r2SCAN meta-GGA gives a neutral Mn-on-Mo antisite in MnMoO4 (space group P2/c) (24-atom cell) (remark: not the ground state) a mean outward relaxation of the nearest neighbours around the defect of -0.101 Å and a maximum host-atom displacement of 0.315 Å.

DFT (PBE) gives a sheet of In5GaSe6 (remark: doubtful) an ionisation energy of 5.94 eV.

MACE-MPA-0+D3(BJ) (machine-learned potential) predicts that ZrHfSr2O6(100) (space group I4/m) (film 8.7 angstroms in thickness) has a surface energy of 1.45 J/m2.

DFT (PBE) gives Sb_W in MoWS2Se2 (space group P-6m2) (substituted fraction x = 1/4) a computed largest gap near E_F of 0.247 eV and a computed E_LUMO − E_HOMO of 0.000 eV. In the lab, MoWS2Se2 (alloy, P63/mmc) shows an optical gap of 1.74 eV (nanostructure, UV-Vis absorbance).

optB88-vdW gives WZrO4 (space group Pc) a computed electronic band gap of 0.00 eV.

DFT (PBEsol) predicts that InF3 (space group R-3c) (remark: doubtful) has a unit-cell edge length a of 5.406 Å. Experiment gives it a = 5.419, c = 14.43 Å (VF3 type).

DFT (PBE) predicts that Sn2Si3CGe4 (space group Cm) has a unit-cell edge length a of 20.66 Å, a b lattice parameter of 3.903 Å, a c of 5.588 Å, a mass per unit volume of 4.761 g cm⁻³, a ⟨d_NN⟩ of 2.293 Å and an angle between the a and c axes of the conventional cell of 105.0 deg.

DFT-LDA predicts that Cd3Se2Te (space group P3m1) (remark: doubtful: it includes the strain energy of another functional's geometry) has a ΔE_f of -0.43 eV atom⁻¹.

HSE06@PBE predicts that ZnGeN2 (space group R-3m) has a computed largest gap near E_F of 1.678 eV and a computed E_LUMO − E_HOMO of 1.678 eV. Experimentally, ZnGeN2 (Pna21) has a band gap of 3.4 eV (vapor-liquid-solid grown, photoluminescence).

DFT (PBEsol) gives Hf2GeSiO8 (space group I-4m2) a unit-cell edge length a of 6.610 Å and a c of 6.098 Å.

PET-OMat-S (machine-learned potential) predicts that GeCSi10 (space group Cm) has a ΔE_f of 0.15 eV atom⁻¹.

optB88-vdW gives Sn5SiGe6 (space group P3m1) a computed E_LUMO − E_HOMO of 0.000 eV.

DFT (PBEsol) gives KFe2As2 (space group I4/mmm) a density of states within about 0.4 eV of the Fermi energy of 0.786 states/eV per atom, a spin polarization ratio near the Fermi energy of -54.67 % and a maximum site-projected spin moment of 0.813 μ_B.

DFT (PBEsol) gives Al4PSb3 (space group Pmm2) a mean atomic volume of 26.7 Å3/atom.

PBE+D3(BJ) predicts that the (100) surface of Si2CGe (space group P-4m2) (8.7 Å film) has a computed electronic band gap of 0.00 eV.

DFT-LDA gives a neutral O vacancy (site 5 of 6) in HfZr3O8 (space group Pmm2) (24-atom cell, from the pure elements) (remark: doubtful: it includes the strain energy of another functional's geometry) an E_form of 6.50 eV.

DFT-LDA gives VGaC2(11-20) (space group R3m) (film 4.9 angstroms in thickness) an E_vac − E_F of 4.38 eV.

DFT (PBEsol) gives the (11-20) surface of CdZnSe2 (space group P3m1) (8.3 Å film) a computed electronic band gap of 1.76 eV. In the lab, bulk CdZnSe2 (alloy, F-43m) shows a band gap of 2.1 eV (experimental value quoted from Adachi's 2009 compilation).

DFT (PBE) predicts that CdZnTe2(110) (space group I-42d) (film 8.9 angstroms in thickness) has a conduction band minimum below the vacuum level of 3.57 eV.

WC predicts that wurtzite AlP(11-20) (space group P6_3mc) (film 7.7 angstroms in thickness) has a conduction band minimum below the vacuum level of 4.10 eV.

HSE06@PBE predicts that ZnO(10-10) (film 11.4 angstroms in thickness) has a conduction band minimum below the vacuum level of 4.85 eV. In experiments on it, the electron affinity is 4.6 eV ((10-10) face).

r2SCAN meta-GGA predicts that Ag2Sb2TeSe3 (space group I4/mmm) has a density of states within about 0.4 eV of the Fermi energy of 0.374 states/eV per atom.

DFT (PBEsol) predicts that Co4Ti4SbAs3 (space group P-43m) has a Hill shear modulus of 92.54 GPa, an E_Hill of 235.5 GPa, a highest zone-center phonon frequency of the computed cell of 326.8 cm-1, an alloy formation enthalpy from the F-43m parent compounds TiCoSb and TiCoAs of 26.32 meV per atom, a VRH Poisson's ratio of 0.272 and a v_L (polycrystal) of 6.382 km/s.

DFT (PBEsol) gives Mg6As3P (space group R-3m) a ΔE_f of -0.45 eV atom⁻¹.

PBE+D3(BJ) gives a sheet of Sb2S3 (space group Pnma) (2 layers) an ionisation energy of 5.36 eV.

r2SCAN meta-GGA gives FeHfSi(010) (space group Pnma) (film 3.9 angstroms in thickness) (remark: doubtful) a density of states within about 0.2 eV of the Fermi energy of 0.990 states/eV per atom.

optB88-vdW predicts that neutral V_Nb in NbSiC2 (space group P6_3mc) (supercell size: 32 atoms, reference: pure elements) (remark: doubtful: it includes the strain energy of another functional's geometry) has an E_form of 3.08 eV.

DFT (PBEsol) predicts that HfZr2SnO8 (space group I-4) (remark: doubtful: the cell and its end members may not have kept one structure) has an alloy formation enthalpy from the I41/a parent compounds HfZrO4 and ZrSnO4 of -0.294 meV per atom.

DFT-LDA predicts that the (101) surface of InTe (space group I4/mcm) (5.4 Å film) has a conduction band minimum below the vacuum level of 4.34 eV.

DFT (PBEsol) gives MoTiC(100) (space group I-4m2) (film 4.2 angstroms in thickness) an E_vac − E_F of 3.99 eV.

DFT-LDA gives TiSSe (space group P3m1) a density of states within about 0.2 eV of the Fermi energy of 0.260 states/eV per atom and an average electron speed at the Fermi level of 3.932 10⁵ m/s.

revTPSS gives a freestanding sheet of MgI2O6 (space group P3) (1L nanosheet) (remark: doubtful) a conduction band minimum below the vacuum level of 5.81 eV.